Computed values

Within r²SCAN, TeMoO6 (space group P4/mbm) (remark: doubtful) is found to have a direction-averaged hole mass m_h (harmonic mean) of 1.647 m0.
LiCuIn₂Se₄ (space group I-4) was studied in MS2, where its direction-averaged hole mass m_h (harmonic mean) equals 0.329 m0.
Within GGA-PBE, LaYAl₂O₆ (space group I-42m) (external pressure of 4.5 GPa) is found to have a direction-averaged hole mass m_h (harmonic mean) of 1.052 m0.
InAl3O6 (space group Cm) (-0.5% biaxial strain in the (001) plane) was studied in PW91 (remark: doubtful), where its direction-averaged hole mass m_h (harmonic mean) equals 3.158 m0.
Ba₂BiTaO₆ (space group Amm2) (keeping the Pb₂BiTaO₆ lattice) was studied in r2SCAN+rVV10 (remark: doubtful), where its direction-averaged hole mass m_h (harmonic mean) equals 0.328 m0.
Within GGA-PBEsol, Zr₃Si₃N₈ (space group Pm) (remark: doubtful) is found to have a direction-averaged hole mass m_h (harmonic mean) of 1.471 m0.
In experiments on unstrained GeS (orthorhombic layered, Pnma), the hole mass is 2.44 m_e (along c, 77 K, ARPES). Within DFT-LDA, α-germanium monosulfide (-1.5% biaxial (100) strain at constant perpendicular cell length) is found to have a direction-averaged hole mass m_h (harmonic mean) of 0.423 m0.
Pb₃S₂Se (space group I4/mmm) (+2.4% biaxial (001) strain at constant perpendicular cell length) was studied in WC, where its direction-averaged hole mass m_h (harmonic mean) equals 0.159 m0.
Within GLLB-SC, ordered Hf₀.₅Zr₀.₅O₂ (space group Pc) is found to have a direction-averaged hole mass m_h (harmonic mean) of 2.510 m0.
Within revPBE, NaY₃S₃TeSe (space group P-6) is found to have a direction-averaged hole mass m_h (harmonic mean) of 0.792 m0.
zirconium germanate (space group Cmmm) was studied in GGA-PBEsol, where its direction-averaged hole mass m_h (harmonic mean) equals 1.681 m0, its G_H equals 107.0 GPa, its E_VRH equals 275.9 GPa, its ν_VRH equals 0.289 and its speed of sound (longitudinal, polycrystalline) equals 7.977 km s⁻¹.
PbZnGeSe4 (space group I-4) (on the lattice of PbZnSiSe4) was studied in r²SCAN, where its direction-averaged hole mass m_h (harmonic mean) equals 0.925 m0.